Calculated properties

InNbCu4 [F-43m, no. 216] | vdW-DF2 (remark: doubtful: a missing or small moment may come from starting with too little spin, or none) | electronic density of states near the Fermi level (within about 0.2 eV): 1.215 states/eV per atom | maximum atom-resolved spin moment: 0.000 Bohr magnetons
CoRhSi4 [I422, no. 97] | LDA | electronic density of states near the Fermi level (within about 0.4 eV): 0.339 states/eV per atom | formation energy referenced to the I4/mcm phases of CoSi2 and RhSi2: 41.70 meV per atom
TiAuAl [Immm] | PBEsol (remark: without LO-TO splitting) | maximum zone-center phonon frequency (no LO-TO splitting): 354 cm-1
NaMgSb [P4/nmm] | PET-OMat-S (machine-learned potential) | V/N: 28.0 Å^3/atom; vs lab value: volume = 27.57 Å³/atom (diffraction)